According to r2SCAN meta-GGA, tetragonal KAg2VO4 (I-42m, #121) has a mean atomic volume of 15.2 Å³/atom.

According to r2SCAN meta-GGA, rutile vanadium(IV) oxide has a mean atomic volume of 9.7 Å³/atom. In the lab, VO2 (P42/mnm) shows a volume of 9.77 Å³/atom (diffraction).

At the PET-OMat-S (machine-learned potential) level, triclinic copper(II) tungstate (P-1, #2) (remark: not the ground state) shows a mean atomic volume of 11.8 Å³/atom. In experiments on it, the volume is 11.02 Å³/atom (diffraction).

At the GGA-PBEsol level, tetragonal PtCo3Al4 (P4/mmm, #123) shows a mean atomic volume of 12.0 Å³/atom.